DFT results

C₂PbSi (Pmm2), under an applied pressure of 1.5 GPa | revTPSS | D(E) averaged from about 0.2 eV below to about 0.2 eV above EF: 0.305 states/eV per atom | avg. Fermi velocity vF: 8.297 10⁵ m/s
cobalt monogermanide (CoGe) (F4̄3m) | LAK | D(E) averaged from about 0.2 eV below to about 0.2 eV above EF: 0.545 states/eV per atom | avg. Fermi velocity vF: 5.431 10⁵ m/s
fluorite-type cobalt disilicide | TPSS | D(E) averaged from about 0.2 eV below to about 0.2 eV above EF: 0.336 states/eV per atom | avg. Fermi velocity vF: 7.578 10⁵ m/s
Heusler AlMnPt₂, in the MnAu₂Al lattice | GGA-PBEsol | D(E) averaged from about 0.2 eV below to about 0.2 eV above EF: 0.500 states/eV per atom | avg. Fermi velocity vF: 6.728 10⁵ m/s | spin polarisation of the electronic states near the Fermi level: -15.52 % | largest on-site spin moment: 3.733 μB
TiMoC2 (Pmm2) | r²SCAN | D(E) averaged from about 0.2 eV below to about 0.2 eV above EF: 0.749 states/eV per atom | avg. Fermi velocity vF: 2.758 10⁵ m/s
rock-salt ZrN (Fm-3m) | r²SCAN | D(E) averaged from about 0.2 eV below to about 0.2 eV above EF: 0.323 states/eV per atom | avg. Fermi velocity vF: 10.50 10⁵ m/s | VRH shear modulus G: 156.3 GPa | Hill Young's modulus EH: 391.5 GPa | C11: 557.0 GPa | C12: 117.2 GPa [experiment: shear modulus = 159 GPa (NaCl type), Young's modulus = 510 GPa (fcc), C11 = 471 GPa (rock salt), C12 = 88 GPa (295 K, neutron scattering)]
Ge₂PdPt₅Si (Amm2) | r²SCAN | D(E) averaged from about 0.2 eV below to about 0.2 eV above EF: 0.199 states/eV per atom
hexagonal AlPdY | LDA | D(E) averaged from about 0.2 eV below to about 0.2 eV above EF: 0.703 states/eV per atom